Computed values

Crystal	Space group	System	Functional	Remark	Result	experiment
MnFe3	Pmm2, #25	-0.8% isotropic strain within the (010) plane	r2SCAN meta-GGA	-	volume 9.9 Å³ per atom	-
Pd3Nb2Se8	Pbam, #55	-	TPSS	doubtful	hole mass (harmonic mean over directions) 0.810 m_e	-
W15Co	Pm-3m	-	PET-OMat-S (machine-learned potential)	-	formation energy 0.07 eV per atom	-
ZrS2	-	sheet, uniaxial strain of +1.5% parallel to the shortest primitive vector, no Poisson relaxation	WC	-	ionization energy 6.32 eV	-
scrutinyite-type SnO2	-	at a pressure of 8 GPa	PET-OMAD-S (machine-learned potential)	-	volume 11.4 Å³ per atom	SnO2 (P42/mnm) at ambient pressure: volume = 11.91 Å³/atom (diffraction)
K2S3	Cmc21, #36	+1.5% isotropic strain within the (001) plane	r2SCAN+D3(BJ)-ATM	-	energy relative to the unstrained cell 1.619 meV/atom; mean in-plane stress, positive in tension 0.646 GPa	-
Co5Pd3	C2/m, #12	-1.5% axial strain in the [010] direction	DFT (PBEsol)	-	density of states within about 0.2 eV of the Fermi level 1.022 states/eV per atom; spin polarisation near the Fermi level -73.23 %; largest spin moment on one atom 1.845 μB; energy relative to the unstrained cell 2.614 meV/atom; uniaxial stress, positive in tension -4.575 GPa	-
3R-LaCuO2	-	-0.75% isotropic strain within the (0001) plane	MACE-MPA-0 (machine-learned potential)	-	volume 18.3 Å³ per atom	unstrained LaCuO2 (R-3m): volume = 18.10 Å³/atom (diffraction)
PbMg2SSe2	P-3m1	-	DFT (PBE)	-	formation energy -1.02 eV per atom	-
Mn3TeO6	R3, #146	-	PET-OMat-S (machine-learned potential)	-	shear modulus (Hill average) 49.11 GPa; Young's modulus (Hill average) 130.7 GPa; elastic constant C11 226.9 GPa; elastic constant C12 119.2 GPa; elastic constant C13 80.53 GPa; elastic constant C33 169.3 GPa	-
orthorhombic CsPbBr3	Pnma, #62	-	r2SCAN meta-GGA	-	computed smallest direct gap 3.390 eV	-
Ti3Al5	P4/mmm	on the lattice of Mo3Al5	DFT (PBE)	-	density of states within about 0.2 eV of the Fermi level 0.598 states/eV per atom	-
ordered CdSe0.5Te0.5	P3m1, #156	-	MACE-MPA-0 (machine-learned potential)	-	formation energy -0.55 eV per atom	-
AuBe5-type ZrNi5	F-43m, #216	-1.6% isotropic strain within the (111) plane	EAM (force field)	-	energy relative to the unstrained cell 5.336 meV/atom; mean in-plane stress, positive in tension -4.569 GPa	-
CrSiTe3	-	sheet, +3% equibiaxial in-plane strain	HSE06 hybrid DFT	-	electron affinity 4.46 eV	-
YTaO4	P-4m2, #115	-	DFT-LDA	-	hole mass (harmonic mean over directions) 1.399 m_e	-
CoCu	Fd-3m, #227	-	DFT (PBEsol)	-	density of states within about 0.4 eV of the Fermi level 0.920 states/eV per atom; spin polarisation near the Fermi level -63.19 %; largest spin moment on one atom 1.635 μB	-
Sr2NbZrO6	P4/mmm	at 2 GPa	PET-MAD-S 1.6 (machine-learned potential)	-	volume 13.6 Å³ per atom	-
rutile GeO2	-	-	HSE06@PBE	-	computed smallest direct gap 3.170 eV	optical gap = 5.35 eV (rutile, direct-allowed transition)
GeHf2O6	C222	-	MACE-MPA-0 (machine-learned potential)	-	volume 22.2 Å³ per atom	-
Ga5N4As	R3m	-	r2SCAN meta-GGA	-	density of states within about 0.2 eV of the Fermi level 0.149 states/eV per atom	-
rhombohedral BaTiO3	R3m	-	CHGNet 0.3.0+D3(BJ) (machine-learned potential)	-	lowest optical phonon at the zone centre (negative if imaginary) 137.6 cm⁻¹	-
BSb	-	sheet, +1% equibiaxial in-plane strain	SevenNet-0 (machine-learned potential)	-	energy relative to the unstrained cell 4.824 meV/atom; mean in-plane stress, positive in tension 1.128 N/m	-
2H-WS2	P63/mmc	-	optB88-vdW	without LO-TO splitting	highest zone-center phonon 431 cm⁻¹	highest zone-centre phonon = 438.3 cm⁻¹ (powder, 300 K, infrared reflectance)
Tl2AgTiF6	Fm-3m, #225	+1% isotropic strain within the (001) plane	DFT (PBE)	-	density 5.996 g/cm³; mean distance to the nearest neighbour 2.244 Å; shortest distance from F to its first shell of neighbours 1.914 Å; longest distance from F to its first shell of neighbours 1.916 Å; strain normal to the (001) plane -0.846 %	-
CaH2O2	-	sheet, -3% equibiaxial in-plane strain	DFT (PBEsol)	-	energy relative to the unstrained cell 8.648 meV/atom; mean in-plane stress, positive in tension -2.109 N/m	-
Ag3In3N2Bi2	P4mm, #99	-	PET-OMat-S (machine-learned potential)	-	volume 21.9 Å³ per atom	-
Sc2SiGeO7	Cm, #8	-	MS2	-	computed band gap 5.05 eV	-
zinc blende ZnS	F-43m, #216	-	DFT-LDA	-	computed band gap 2.13 eV	band gap = 3.6 eV (sphalerite)
Pb2FeNbO6	Fm-3m, #225	antiferromagnetic order between adjacent (111) planes	DFT (PBE)	-	magnetic moment 0.00 μB per atom	-
In2AlAs3	P3m1, #156	-	RPBE	-	computed smallest direct gap 0.372 eV	-
Ca2Zr2SSe5	Amm2, #38	-	DFT (PBE)	-	volume 28.7 Å³ per atom	-